Crystal  Space group  Case  Method  Remark  Result  observed
monoclinic HfSnGe2O8  C2/m, monoclinic  -  PBEsol  doubtful: two programs disagree under PBEsol  orientation-averaged phonon thermal conductivity at room temperature 16.04 W m-1 K-1  -
cubic Pt3Al  Pm-3m, cubic  ε_biax = +1.6% in the (110) plane  HISS+SOC  without LO-TO splitting  maximum zone-center phonon frequency (no LO-TO splitting) 220 cm^-1  -
monoclinic KBiO2  C2/c, monoclinic  -  PBEsol  doubtful  avg. NN distance rNN 2.248 Å  -
tetragonal Rb2K2Na4Se3S  I4mm, tetragonal  -  HSE06  doubtful: it includes the strain energy of another functional's geometry  mixing enthalpy with respect to P4mm RbKNa2Se2 and P4mm RbKNa2S2 3.617 meV/atom  -
trigonal In4Al2AsSb5  P3m1, trigonal  ε_biax = -2% in the (0001) plane  HSE06  -  average volume per atom 31.0 Å³ per atom  -
orthorhombic carborundum  Cmmm, orthorhombic  at 6 gigapascals  r2SCAN+D3(BJ)  -  average volume per atom 13.6 Å³ per atom  SiC (R3m) at ambient pressure: volume = 10.33 Å³/atom (diffraction)
trigonal Ba2ZnF6  P-3m1, trigonal  -  N12  -  direction-averaged optical dielectric constant 2.555; n∞ (orientational average) 1.598; optical anisotropy Δn (ne − no) -0.002  -
hexagonal LaPt4Ag  P-6m2, hexagonal  -  HSE06  -  calculated Eg 0.00 eV  -
orthorhombic MoCuAl  Fmmm, orthorhombic  -  PBEsol  without LO-TO splitting  maximum zone-center phonon frequency (no LO-TO splitting) 369 cm^-1  -
tetragonal zinc diarsenide  I4122, tetragonal  -  r2SCAN  -  average volume per atom 21.5 Å³ per atom  ZnAs2 (P21/c): volume = 23.29 Å³/atom (diffraction)
cubic IrPdCuGa  F-43m, cubic  ε_biax = +1% in the (001) plane  PET-MAD-S 1.6 (machine-learned potential)  -  strain energy Es 1.400 meV/atom; ⟨σ∥⟩ (tension positive) 1.767 GPa  -
tetragonal MgPdAu6  I4/mmm, tetragonal  -  r2SCAN  -  E_form -0.27 eV atom⁻¹  -
orthorhombic PdPt5Ag2  Immm, orthorhombic  -1.6% axial strain in the [001] direction  r2SCAN  without LO-TO splitting  maximum zone-center phonon frequency (no LO-TO splitting) 215 cm^-1  -
cubic ordered Hf0.75Zr0.25O2  P-43m, cubic  -  LDA  doubtful  harmonic mean of the directional hole effective masses 1.203 m₀  -
orthorhombic Mo4CuPt3  Amm2, orthorhombic  -  PBEsol  without LO-TO splitting  maximum zone-center phonon frequency (no LO-TO splitting) 256 cm^-1  -
orthorhombic GaAl2P2Sb  Imm2, orthorhombic  -  r2SCAN  without LO-TO splitting  maximum zone-center phonon frequency (no LO-TO splitting) 417 cm^-1  -
monoclinic Mg4ZnS3Se2  Cm, monoclinic  -  MACE-MPA-0 (machine-learned potential)  -  K0 54 GPa  -
orthorhombic CaPbHf2O6  Imm2, orthorhombic  -  r2SCAN  -  average volume per atom 13.4 Å³ per atom  -
wurtzite ZnS  P63mc  -3% uniaxial strain along [1-100]  Stillinger-Weber (force field)  -  average volume per atom 19.6 Å³ per atom  unstrained ZnS (P63mc): volume = 19.81 Å³/atom (diffraction)
BiNbO4  C2/c  +1% biaxial strain in the (001) plane  HSE06  -  softest optical mode frequency at q = 0 (negative if unstable) 53.08 cm^-1  -
Rb2MgCdF6  Fm-3m  +2.25% biaxial strain in the (001) plane  HSE06  -  calculated smallest valence-to-conduction band gap at the same k-point 7.198 eV  -
CsIrO2  R-3m  -  PBEsol  -  E_form -0.87 eV atom⁻¹  -
trigonal LiHgBiF6  P3, trigonal  +1% axial strain in the [0001] direction  r2SCAN  -  calculated Eg 3.58 eV  -
tetragonal ordered ZrIn0.5Ga0.5  P4/mmm, tetragonal  -  PET-OMat-S (machine-learned potential)  -  modulus of rigidity (Hill average) 48.40 GPa; modulus of elasticity (Hill average) 124.2 GPa; c11 162.0 GPa; c12 63.75 GPa; c13 61.15 GPa; c33 165.8 GPa  -